Calculated properties

Formula  Symmetry  System  lab value  Theory  Remark  Result
tetragonal silver copper titanium sulfide (Ag₂CuTiS₄)  I-42m  Cr_Ti center, 1 in 4  -  DFT-PBEsol  -  substitutional energy 1.73 eV
TaNbSnTe6  Cm  -  -  BEEF-vdW  -  volume 30.7 Å³/atom
Pt9Sn2Sb  P4/mmm  neutral N interstitial, 24-atom cell  -  DFT-r2SCAN  -  DOS near EF (about ±0.4 eV) 0.406 states/eV per atom
Zr2NiCu  P21/m  (001) surface, 5.9 Å film  -  DFT-HSE06  doubtful: it includes the strain energy of another functional's geometry  surface energy σ 2.11 J m-2
orthorhombic rubidium beryllium fluoride (RbBeF₃)  P2₁2₁2₁  (001) surface plane, 18.8 Å film  -  DFT-HSE06  -  ⟨dNN⟩ 1.784 angstrom; height difference between the highest and lowest nuclei in the film 16.59 angstrom; minimum interatomic distance 1.500 angstrom
orthorhombic zirconium titanium tin oxide (Zr₂TiSnO₈)  C222  -  -  DFT-HSE06  -  mass per unit volume 4.932 g/cm3; ⟨dNN⟩ 2.001 angstrom; cell length a 5.543 angstrom; lattice constant b 10.44 angstrom; unit-cell parameter c 5.549 angstrom; mean interatomic distance between titanium and its 6 nearest neighbouring atoms 1.972 angstrom
tetragonal titanium tantalum carbide (TiTaC₂)  P4mm  Zr_Ta center (site 3 of 3), 1 in 12  -  mBEEF  -  DOS near EF (about ±0.4 eV) 0.269 states/eV per atom
hexagonal intermetallic Ru₃Ir  P6₃/mmc  Ni_Ru center, 1 in 18  -  DFT-r2SCAN  -  DOS near EF (about ±0.4 eV) 0.867 states/eV per atom
orthorhombic intermetallic PtAu₄Ag  Cmmm  -  -  HSEsol  -  DOS near EF (about ±0.4 eV) 0.233 states/eV per atom
tetragonal strontium manganese germanide (SrMnGe)  P4/nmm  (100) surface plane, 9.9 Å film  -  HSE12  -  total magnetic moment per atom 1.26 μB per atom
rhombohedral BiAlO3  R3c  Ir substituting for Bi, 12.5% Ir  -  DFT-r2SCAN  -  theoretical max. energy gap near EF 2.406 eV; theoretical electronic gap between occupied and empty levels 2.406 eV
tetragonal intermetallic SrPt₄Ga₂  P4₂/mnm  neutral Bᵢ center, 28-atom cell  -  HISS  -  DOS near EF (about ±0.4 eV) 0.260 states/eV per atom
orthorhombic intermetallic Ca₂Rh₄GaSn₃  C222  -  -  HISS  -  DOS near EF (about ±0.4 eV) 0.359 states/eV per atom
orthorhombic intermetallic NbW₂Mo₄(100) surface  Fmmm  4.7 Å film  -  PBEsol+DMFT  -  maximum long-time d-shell magnetic moment in the paramagnetic phase 0.192 μB; largest instantaneous d-electron local moment 1.805 μB; ratio of the quasiparticle effective mass to the band mass 1.103
intermetallic CrAl₂  -  slab model of the (001) surface, about 12 Å thick, with Mg for the outermost Al  -  DFT-HSE06  -  theoretical electronic band gap 0.00 eV
AlGe13C2  P1  far pair  -  HSE12s  doubtful: it includes the strain energy of another functional's geometry  defect pairing energy (negative when pairing is favourable) 0.042 eV
tetragonal intermetallic HfPd₉Sn₂  P4/mmm  neutral Hf_Pd center (site 1 of 4), 24-atom cell, from the pure elements  -  MACE-MPA-0 (machine-learned potential)  -  E_f 1.85 eV
tetragonal cesium lithium cadmium selenide (CsLiCdSe₂)  I-4m2  -  -  N12  -  volume 28.4 Å³/atom
tetragonal yttrium scandium indium nitride (YSc₂In₂N₅)  I4/mmm  (110) surface plane, 9.3 Å film  -  DFT-PBEsol  -  ionization potential 3.80 eV
cubic intermetallic HfPtNi₄  F-43m  Co_Pt center, 1 in 4  -  DFT-r2SCAN  -  cell length a 6.692 angstrom; average nearest-neighbor distance at the 16-coordinate dopant site 2.786 angstrom
zirconium monotelluride  -  neutral Zr_Te center in a sheet, 36-atom cell, Zr-rich  -  r2SCAN+D3(BJ)-ATM  doubtful: it includes the strain energy of another functional's geometry  E_f 1.74 eV
NiAs-type SnCu  P6₃/mmc  Rh_Sn center, 1 in 16  -  mBEEF  doubtful: it includes the strain energy of another functional's geometry  substitutional energy 1.40 eV
monoclinic Ir₂O₂F₃(001) surface  C2/c  13.6 Å film  -  DFT-PBEsol  -  DOS near EF (about ±0.2 eV) 0.642 states/eV per atom
monoclinic potassium bismuth oxide (KBiO₂)  C2/c  -  volume 18.92 Å³/atom (diffraction)  DFT-HSE06  -  volume 19.7 Å³/atom